Calculated properties

In the lab, unstrained K2Te (Fm-3m) shows a volume of 45.15 Å³/atom (diffraction). K2Te [Fm-3m] (+3% uniaxial strain along [001]) was studied in DFT-PBEsol, where its volume equals 44.9 Å³ per atom.
Within DFT-r2SCAN, Ti2TaNbC4 [#10] is found to have a calculated band gap of 0.00 eV.
LaTiC [#59] (in the LaScC lattice) was studied in DFT-PBEsol, where its phonon-limited resistivity at 300 K equals 71.0 μΩ cm.
Cd4ZnS4Se [#160] was studied in M05, where its calculated band gap equals 3.17 eV.
LuH2O2Cl [#11] was studied in DFT-r2SCAN (remark: without LO-TO splitting), where its highest zone-center phonon equals 3707 cm⁻¹.
Within AM05, InAl2N3 [#119] (pressure: 20 GPa) is found to have a calculated smallest direct gap of 2.378 eV.
Within r²SCAN+SOC, half-Heusler MgAuSn [F-43m] is found to have a density of states within about 0.2 eV of the Fermi level of 0.330 states/eV per atom and a mean Fermi velocity of 9.814 10⁵ m/s.
Within DFT (LDA), SrPbTe2 [#166] (in the SrCaTe2 lattice) is found to have a calculated band gap of 1.41 eV.
Within DFT-PBEsol, ZrAuZn4 [#191] (-0.8% (11-20) biaxial strain) is found to have a calculated band gap of 0.00 eV.
Within AM05, Zr3PtRh2Zn3 [#189] is found to have a density of states within about 0.2 eV of the Fermi level of 0.688 states/eV per atom.
Ca3GeO [#74] (+1.5% (001) biaxial strain) was studied in MACE-MPA-0+D3(BJ) (machine-learned potential) (remark: without LO-TO splitting), where its highest zone-center phonon equals 352 cm⁻¹.
Within DFT-r2SCAN, MgFe2O3 [C2/m] (at 1.5 GPa) (remark: not the ground state) is found to have a highest zone-centre vibration of the computed cell of 540.5 cm⁻¹ and a largest spin moment on one atom of 3.489 μB.
SrPdO3 [#186] was studied in DFT (LDA), where its hole mass (harmonic mean over directions) equals 2.355 m_e.
PtGeS [#198] was studied in r²SCAN+SOC (remark: doubtful), where its electron effective mass equals 1.80 electron masses.
Within PET-OMAD-S (machine-learned potential), MoTa2NbC4 [Pmmm] is found to have a volume of 10.8 Å³ per atom.
Within DFT-PBEsol, In4Ga2P5As [#156] is found to have an elastic constant C44 of 31.22 GPa, a Poisson's ratio (Hill average) of 0.281, a Vickers hardness (empirical estimate) of 5.255 GPa, a longitudinal speed of sound in a polycrystal of 4.899 km/s, a transverse speed of sound in a polycrystal of 2.702 km/s and an elastic Debye temperature of 310.6 K.
RbKAgNbO4 [#82] was studied in DFT-PBEsol, where its elastic constant C44 equals 11.28 GPa, its highest zone-centre vibration of the computed cell equals 798.5 cm⁻¹, its Poisson's ratio (Hill average) equals 0.409, its longitudinal speed of sound in a polycrystal equals 3.720 km/s, its transverse speed of sound in a polycrystal equals 1.458 km/s and its elastic Debye temperature equals 182.1 K.
Ti3NbAl4 [C2/m] was studied in r²SCAN+SOC, where its density of states within about 0.2 eV of the Fermi level equals 0.655 states/eV per atom.
Within DFT-PBEsol, In3Al4P7 [R3m] (+1.2% uniaxial strain along [1-100]) is found to have a lattice constant a of 4.021 Å, a lattice constant c of 68.30 Å, a density of 3.514 g/cm³, a mean distance to the nearest neighbour of 2.400 Å, a shortest distance from In to its first shell of neighbours of 2.497 Å and a longest distance from In to its first shell of neighbours of 2.546 Å.
Within DFT (LDA), famatinite-type Cu3SbSe4 is found to have a density of states within about 0.2 eV of the Fermi level of 0.306 states/eV per atom.
Within optB88-vdW, Mn2PtNi9 [#164] is found to have a magnetic moment of 1.01 μB per atom.
As measured, unstrained SrS (Fm-3m) has a band gap of 4.1 eV. Within DFT-r2SCAN, B1 SrS (under uniaxial strain of +1.6% in the [111] direction) is found to have a calculated band gap of 2.89 eV.
Within EAM (force field), PdPt5Ag2 [#71] (under uniaxial strain of +0.8% in the [001] direction) (remark: without LO-TO splitting) is found to have a highest zone-center phonon of 220 cm⁻¹.
Au2Ag2In [#12] was studied in DFT-PBEsol, where its longitudinal speed of sound in a polycrystal equals 3.475 km/s, its transverse speed of sound in a polycrystal equals 1.458 km/s and its elastic Debye temperature equals 188.8 K.
AlB3As4 [#160] (pressure: 5 GPa) was studied in DFT-PBEsol, where its calculated band gap equals 0.00 eV.
AgLiCdSiS4 [#82] was studied in AK13, where its mean electronic relative permittivity equals 4.407, its long-wavelength refractive index (mean over directions) equals 2.099 and its birefringence (extraordinary less ordinary index) equals -0.058.
Within PET-OMat-S (machine-learned potential), Nb2Ni [#140] is found to have an elastic constant C44 of 59.10 GPa, a Poisson's ratio (Hill average) of 0.358, a longitudinal speed of sound in a polycrystal of 5.548 km/s, a transverse speed of sound in a polycrystal of 2.609 km/s and an elastic Debye temperature of 348.5 K.
When Ag2CdGeS4 (Pna21) is measured, the band gap is 2.32 eV (UV/vis/NIR diffuse reflectance). Ag2CdGeS4 [#82] was studied in DFT-PBEsol, where its calculated band gap equals 0.68 eV.
TiHfSb [#139] was studied in HSE03, where its lowest optical phonon at the zone centre (negative if imaginary) equals 81.44 cm⁻¹.
Within DFT-r2SCAN, CsRb2Au3Br6 [#12] (in the CsK2Au3Br6 lattice) is found to have a mean electronic relative permittivity of 2.425 and a long-wavelength refractive index (mean over directions) of 1.557.
Within MACE-MPA-0 (machine-learned potential), BaSnWO6 [#149] (remark: without LO-TO splitting) is found to have a highest zone-center phonon of 749 cm⁻¹.
Within r²SCAN+D3(BJ), SnH [#166] is found to have a density of 5.076 g/cm³, a mean distance to the nearest neighbour of 1.729 Å, a lattice constant a of 4.725 Å, a lattice constant c of 12.15 Å and a mean distance from the Sn site to its first shell of neighbours of 1.729 Å.